First-principles data

| compound | symmetry | case | theory | remark | result | observed |
|---|---|---|---|---|---|---|
| trigonal Sr2SH2 | P-3m1 | - | r2SCAN meta-GGA | - | hole effective mass (harmonic mean over directions) 0.580 m_0 | - |
| hexagonal Fe3MgSn2 | P6/mmm | - | HSE12s | - | density of states within about 0.2 eV of the Fermi energy 0.348 states/eV per atom; DOS spin polarization near E_F -12.34 %; max. atomic spin moment m_s 3.287 Bohr magnetons | - |
| tetragonal BaAl2GaSi | I4mm | - | PET-MAD-S 1.6 (machine-learned potential) | - | formation energy from the elements -0.38 eV atom⁻¹ | - |
| cubic SrHe2TiF6 | Fm-3m | on the lattice of CaHe2TiF6 | DFT (PBEsol) | without LO-TO splitting | highest phonon wavenumber at q = 0 (without LO–TO splitting) 718 cm^-1 | - |
| tetragonal Ga2GeTe | I-42d | - | HSE06 hybrid DFT | - | computed E_gap 0.96 eV | - |
| tetragonal In2GaAl2As5 | I-4m2 | - | SevenNet-l3i5 (machine-learned potential) | - | elastic stiffness coefficient c44 32.97 GPa; VRH Poisson's ratio 0.293; theoretical Vickers hardness (H_v, empirical model) 4.125 GPa; polycrystalline P-wave velocity 4.487 km s⁻¹; shear sound speed (polycrystalline) 2.426 km s⁻¹; Debye characteristic temperature from elastic data 271.9 K | - |
| triclinic TaVO5 | P-1 | - | r2SCAN meta-GGA | - | lowest zone-center optical phonon frequency (negative if imaginary) 73.30 cm^-1 | - |
| spinel Mg2GeO4 | - | +3% uniaxial strain along [001] | PET-OMAD-S (machine-learned potential) | - | mean atomic volume 10.2 A^3/atom | unstrained Mg2GeO4 (Fd-3m): volume 10.01 Å³/atom (diffraction) |